Simulation summary

formula, space group, case, method, calculated band gap [eV], measured
1T-SnSSe, -, "2D sheet, 3-layer stack", rev-vdW-DF2, 0.57, "SnSSe (alloy, P-3m1): band gap = 1.59 eV (nanostructure, diffuse reflectance)"
SrCaPBr, -, "(110)-cut slab, thickness t ≈ 9 Å (ordered-cell indices)", HSE06, 1.32, -
orthorhombic ScBiO₂Se, Cmcm, -, HSE06, 1.77, -
monoclinic Ru₂CSi, P2₁, -, PBE, 0.00, -
MnSn2, I4/mcm, "(101) surface, 6.2 Å film", LDA, 0.00, -
Ni2HfTiO6, R3, -, r2SCAN, 2.44, -
gamma-In2S3, P-3m1, "sheet, 1 layer", HSE06@PBE, 1.83, "In2S3 (γ, P-3m1): optical gap = 1.88 eV (300 K, As-doped, absorption)"
CaCd2As2, P-3m1, "(11-20) surface, 8.7 Å film", HSE06, 1.07, -
MoRuSi, F-43m, -, LDA, 0.00, -
orthorhombic In₃As₂P, Cmc2₁, -, PBE0, 1.54, "In3As2P (alloy, F-43m): band gap = 0.7 eV (0 K, transmission edge and photoluminescence)"
trigonal GaInN₂, P3m1, -, PBEsol0, 2.04, "In0.5Ga0.5N (alloy, wurtzite, P63mc): band gap = 1.75 eV (film, 295 K, optical absorption)"
orthorhombic Al₄P₃As, Amm2, -, GW (G0W0@PBE), 2.05, -
beta-Sn₃N₄, -, -, HSE06, 1.19, "Sn3N4 (Fd-3m): band gap = 1.6 eV (powder, soft X-ray absorption and emission spectroscopy)"
spinel MgAl₂S₄, -, -, LDA, 2.33, "MgAl2S4 (Pnma): optical gap = 4.33 eV (at 13 K, by optical absorption, on a single crystal)"
cubic HfSiO₄, F4̄3m, -, vdW-DF-cx, 4.98, HfSiO4 (amorphous): band gap = 6.0 eV
Ba2WTeO8, I-4, -, r²SCANh, 4.58, -